DFT results

According to a learned potential, harmonic, on a structure that the potential relaxed and DFT didn't, lithium iron zirconium oxide (Li4Fe2Zr2O9) (Cmmm) has a frequency of the softest zone-centre optic mode with a machine-learning interatomic potential (negative when imaginary) of 86 cm^-1, a ML-potential frequency of the top Gamma-point phonon excluding the LO shift of 862 cm^-1, a phonon ω_min over cell-doubling q (ML potential, < 0 if imaginary) of 26 cm^-1, a largest imaginary phonon frequency from a machine-learning potential (given as negative, 0 if none) of 0 cm^-1, an upper limit of the phonon spectrum predicted by an ML potential of 885 cm^-1 and a mean phonon frequency ⟨ω⟩ (MLIP) of 373 cm^-1. At the r²SCAN+U fit to orders level, rubidium iron fluoride (RbFe2F7) (Pmc2_1) (transition: Néel) shows a Curie-Weiss temperature from energy mapping of -452 K, a magnon bandwidth from energy mapping of 45 meV and a magnon speed from a fit to the energies of magnetic configurations of 16.7 km s⁻¹. According to r²SCANh, magnesium beryllium hydride (MgBeH4) (I-4) has a total magnetic moment per atom of 0.00 μB per atom. At the r²SCAN+U level, CoSeO3·H2O (P-1) shows a volumetric mass density of 3.23 g/cm³. According to DFT-PBE, double perovskite NaLa2IrO6 has a total magnetic moment per atom of 0.20 μB per atom. According to r²SCAN+D4, α-lanthanum sulfide has a formation energy of -2.55 eV per atom. Experiment gives it a formation enthalpy of -1287 kJ/mol (orthorhombic). According to DFT-r2SCAN, RbGeCl3 (R3c) has a theoretical min. direct gap of 3.50 eV. Experiment gives RbGeCl3 (P21/m) an optical gap of 3.9 eV (powder, UV-visible absorption edge). According to G0W0 from r²SCAN, Ba3Si4B4O17 (P1) has a theoretical Eg,dir − Eg (G0W0, no excitonic effects) of 0.05 eV.